First-principles data

Compound	Symmetry	System	Functional	Result	measured
rhombohedral Cu3Ni3S8	R-3m	neutral Ni_i defect, 28-atom supercell	mBEEF	N(E) within ~0.4 eV of EF 0.628 states/eV per atom	-
cubic calcium metasilicate perovskite	Pm-3m	-	hybrid DFT (HSE06)	cell volume per atom 9.1 Å^3/atom	CaSiO3 (P-1): volume = 13.26 Å³/atom (diffraction)